{"compound": "orthorhombic LiCsO", "space_group": "Cmcm, #63", "method": "PBE+U+D3", "cell volume per atom [A^3/atom]": 25.9}
{"compound": "simple cubic Sn", "method": "DFT-PBEsol", "cell volume per atom [A^3/atom]": 27.9, "experiment": "Sn (I41/amd): volume = 27.05 Å³/atom (diffraction)"}
{"compound": "orthorhombic Os₂ThB₂", "space_group": "Fddd, #70", "system": "+1% biaxial strain in the (010) plane", "method": "SevenNet-l3i5 (machine-learned potential)", "cell volume per atom [A^3/atom]": 15.5}
{"compound": "trigonal Zn₃MgS₄", "space_group": "P3m1, #156", "system": "+1.5% biaxial strain in the (0001) plane", "method": "DFT-PBE", "cell volume per atom [A^3/atom]": 21.7}
{"compound": "monoclinic Sn₂GeSi", "space_group": "C2/m, #12", "system": "+4.5% biaxial strain in the (100) plane", "method": "PET-MAD-S 1.6 (machine-learned potential)", "cell volume per atom [A^3/atom]": 29.6}
{"compound": "orthorhombic Cu₂NiRu₂", "space_group": "Immm, #71", "method": "SevenNet-0 (machine-learned potential)", "remark": "doubtful: it relaxed to a cell whose proportions differ from the given one's by over 8%", "cell volume per atom [A^3/atom]": 12.5}
{"compound": "tetragonal InYN₂", "space_group": "P4/nmm, #129", "system": "+0.8% uniaxial strain along [110]", "method": "PET-MAD-S 1.6+D3(BJ) (machine-learned potential)", "cell volume per atom [A^3/atom]": 13.6}
{"compound": "trigonal Se", "space_group": "P3₁21, #152", "method": "PBE+D3(BJ)", "cell volume per atom [A^3/atom]": 24.2, "experiment": "volume = 27.26 Å³/atom (diffraction)"}